Calculated properties

Calculations on CsTlB<sub>2</sub>F<sub>8</sub> (No. 119) with DFT (PBE) yield a calculated least direct gap of 6.66 eV.
Calculations on CdTlBr<sub>3</sub> (No. 221) with HSEsol yield a calculated least direct gap of 2.72 eV, a calculated band gap with spin-orbit coupling of 1.79 eV, a density of 5.88 g/cm³ and an energy above competing phases of 89 meV/atom.
Calculations on NbBO4 (I41/amd) with DFT (PBE) yield a calculated least direct gap of 2.65 eV.
With DFT (PBE), we obtain for HfLu<sub>2</sub>O<sub>5</sub> (No. 15) a calculated least direct gap of 4.52 eV.
Calculations on CeSrN<sub>2</sub> (No. 141) with hybrid DFT (HSE06) yield a calculated least direct gap of 1.66 eV.
Calculations on Bi<sub>2</sub>O<sub>5</sub>Se (No. 39) with hybrid DFT (HSE06) yield a calculated least direct gap of 3.99 eV.
Calculations on B<sub>2</sub>O<sub>3</sub> (No. 169) with r²SCAN0 yield a calculated least direct gap of 11.00 eV, a density of 3.28 g/cm³ and an energy above competing phases of 79 meV/atom. In experiments on B2O3 (amorphous, vitreous), the density is 1.81 g/cm³.
With DFT (PBE), we obtain for NbCoCl<sub>6</sub> (No. 43) a calculated least direct gap of 0.59 eV.
With hybrid DFT (HSE06), we obtain for Ba2YBiO6 (C2/m) a calculated least direct gap of 3.74 eV.
Calculations on NbKCl<sub>6</sub> (No. 118) with hybrid DFT (HSE06) yield a calculated least direct gap of 3.31 eV.
With hybrid DFT (HSE06), we obtain for AlBaNaF<sub>6</sub> (No. 216) a calculated least direct gap of 9.64 eV.
Calculations on gamma-MgH<sub>2</sub> (No. 60) with hybrid DFT (HSE06) yield a calculated least direct gap of 4.86 eV, a density of 1.47 g/cm³ and an energy above competing phases of -219 meV/atom. When MgH2 (P42/mnm) is measured, the density is 1.45 g/cm³.
With r²SCAN+U, we obtain for FeF<sub>3</sub> (No. 182) a calculated least direct gap of 4.02 eV.
Calculations on LuF<sub>3</sub> (No. 167) with hybrid DFT (HSE06) yield a calculated least direct gap of 9.22 eV.
With r²SCAN+rVV10, we obtain for OsRbCl<sub>6</sub> (No. 148) a calculated least direct gap of 1.29 eV.
Calculations on Ag2PSe3 (R-3) with hybrid DFT (HSE06) yield a calculated least direct gap of 1.51 eV.
With hybrid DFT (HSE06), we obtain for HgMoO4 (I-4) a calculated least direct gap of 3.12 eV.
Calculations on Bi<sub>2</sub>LaCs<sub>3</sub> (No. 72) with hybrid DFT (HSE06) yield a calculated least direct gap of 0.98 eV.
Calculations on SiAsTe<sub>3</sub> (No. 10) with hybrid DFT (HSE06) yield a calculated least direct gap of 1.63 eV.
Calculations on AlSiTe<sub>3</sub> (No. 162) with r²SCAN+rVV10 yield a calculated least direct gap of 1.57 eV.
Calculations on Cu<sub>3</sub>AgI<sub>4</sub> (No. 215) with hybrid DFT (HSE06) yield a calculated least direct gap of 2.74 eV.
Calculations on Pt<sub>3</sub>Li<sub>2</sub>O<sub>7</sub> (No. 12) with DFT (r2SCAN) yield a calculated least direct gap of 1.85 eV.
With r²SCAN+D4, we obtain for C<sub>4</sub>N<sub>4</sub>Se (No. 11) a calculated least direct gap of 2.96 eV.
Calculations on VFe<sub>2</sub>CuS<sub>4</sub> (No. 42) with r²SCAN+rVV10 yield a calculated least direct gap of 0.72 eV.
Calculations on TiLu<sub>2</sub>SrO<sub>6</sub> (No. 4) with hybrid DFT (HSE06) yield a calculated least direct gap of 4.91 eV.
With DFT (PBE), we obtain for Cr<sub>2</sub>CoO<sub>7</sub> (No. 5) a calculated least direct gap of 0.39 eV.
With hybrid DFT (HSE06), we obtain for CaGe<sub>3</sub>Se<sub>4</sub> (No. 6) a calculated least direct gap of 1.01 eV.
Calculations on PtI<sub>4</sub> (No. 152) with r²SCAN+rVV10 yield a calculated least direct gap of 0.41 eV.
Calculations on MgTeO<sub>3</sub> (No. 186) with hybrid DFT (HSE06) yield a calculated least direct gap of 5.74 eV.
With hybrid DFT (HSE06), we obtain for PbAl2O4 (Ama2) a calculated least direct gap of 5.22 eV.
With DFT (PBE), we obtain for zircon-type YPO<sub>4</sub> a calculated least direct gap of 5.94 eV. When it is measured, the optical gap is 8.55 eV (powder, 7 K, exciton peak in VUV luminescence excitation spectrum).
With DFT (r2SCAN), we obtain for LiOsWO6 (Cmmm) a calculated least direct gap of 0.41 eV.